Calculated properties

ZrCu in Pm-3m was studied in DFT-r2SCAN, where its average volume per atom equals 17.4 Å3/atom.
Within DFT-r2SCAN, orthorhombic HgAs in No. 61 is found to have a magnetization M of 0.00 μ_B/atom.
orthorhombic CoZnGe in No. 64 was studied in DFT-r2SCAN, where its ρ_calc equals 7.57 g cm⁻³, its atomization energy per atom equals 3.18 eV/atom and its total DOS at the Fermi energy equals 0.797 per eV per atom.
In the lab, Ag3AsSe3 (R3c) shows a volume of 23.06 Å³/atom (diffraction). Ag3AsSe3 in R3c was studied in DFT-r2SCAN, where its average volume per atom equals 24.0 Å3/atom.
Within DFT-r2SCAN, LaGdF6 in P-6m2 is found to have a formation enthalpy of -4.41 eV/atom.
Within DFT-r2SCAN, tetragonal LiTlO2 in No. 92 is found to have a computed Eg^dir of 0.96 eV.
Within DFT-r2SCAN, ZnBe2CrN4 in Pc is found to have a ρ_calc of 4.35 g cm⁻³, a signed distance to the hull of all other phases (positive above) of 109 meV atom⁻¹ and an atomization energy per atom of 4.60 eV/atom.
hexagonal BaCdOTe in No. 186 was studied in HSEsol, where its computed Eg equals 2.49 eV.
monoclinic Cs2NiFeO4 in No. 5 (transition: Néel) was studied in r2SCAN+U fit to orders, mean field, where its mean-field Néel temperature T_N from energy mapping equals 1405 K.
In experiments on Fe2P2O7 (P21/c), the volume is 10.37 Å³/atom (296 K, diffraction). Within r2SCAN+U, orthorhombic ferrous pyrophosphate in No. 31 is found to have an average volume per atom of 16.4 Å3/atom.
orthorhombic copper hydroxyfluoride in No. 19 was studied in DFT-r2SCAN, where its formation enthalpy equals -1.30 eV/atom.
Within r2SCAN+U+rVV10, monoclinic Mn2FeCl6 in No. 10 is found to have a magnetization M of 1.11 μ_B/atom.
Within DFT-r2SCAN, rhombohedral RbTiTe2 in No. 160 is found to have an average volume per atom of 32.6 Å3/atom.
Within r2SCAN+rVV10, orthorhombic Ge2SiO6 in No. 26 is found to have an average volume per atom of 10.5 Å3/atom.
Within r2SCAN0, cubic RbMgAlF6 in No. 216 is found to have an average volume per atom of 12.7 Å3/atom.
When Cr2WO6 (P42/mnm) is measured, the ordered moment is 2.14 μB (for Cr, 4.2 K). Within DFT-PBE, trigonal Cr2WO6 in No. 163 is found to have a largest local moment of 2.31 Bohr magnetons, a saturation magnetization of 0.00 T and a ferromagnetic stabilization energy relative to the lowest competing magnetic order of -12 meV per magnetic atom.